Computed values

Task: estimate the GAM result for Ti₂TaNbRu₂Al₁₀ (space group I4/mmm).
Answer: atomic volume 15.2 Å³ per atom

Q: What does r²SCAN give for MgLa₂ZrO₆ (space group R3̄) (+1% (0001) biaxial strain)?
A: The atomic volume is 13.3 Å³ per atom.

Q: What does r²SCAN give for Ge₃SiC₂ (space group Imm2)?
A: The atomic volume is 15.5 Å³ per atom.

Q: What does vdW-DF-cx give for Y5PAs4 (space group Immm)?
A: The DOS near E_F (about ±0.2 eV) is 0.109 states/eV per atom.

Task: estimate the HSE result for YNbS4 (space group I41/a).
Answer: theoretical density 3.781 g/cc, mean distance to the closest neighbouring atom 2.374 Å, lattice parameter a 6.257 Å, c-axis lattice parameter 13.91 Å and mean first-shell distance ⟨R⟩ for the S site 2.284 Å

Task: estimate the optB86b-vdW result for C₆H₃I₃ (space group P2₁2₁2₁) (external pressure of 6 GPa).
Answer: average electron effective mass 1.01 m_0

Task: estimate the WC result for La₂Ni₂Ag (space group Cmmm).
Answer: DOS near E_F (about ±0.2 eV) 0.787 states/eV per atom

Q: What does r²SCAN+D3(BJ) give for YSeCl (space group Pmmn) (at the lattice parameters of YSCl)?
A: The average electron effective mass is 0.63 m_0.

Q: What does PET-MAD-S 1.6 (machine-learned potential) give for Pb₄SSe₂Te (space group R3m)?
A: The softest optical mode frequency at q = 0 (negative if unstable) is 31.53 cm⁻¹.

Q: What does PET-OMat-S (machine-learned potential) give for Mo2WRu4Co (space group C2/m)?
A: The ΔE_f is 0.06 eV per atom.

Task: estimate the GGA-PBEsol result for Mg₆Zr₃Sc₅ (space group Amm2) (Amm2-ordered, unlike-pair fraction 62%).
Answer: atomic volume 22.6 Å³ per atom

Task: estimate the SevenNet-l3i5 (machine-learned potential) result for zirconium oxide (space group Pca2₁).
Answer: atomic volume 11.8 Å³ per atom
When ZrO2 (Pca21) is measured, the volume is 11.28 Å³/atom (diffraction).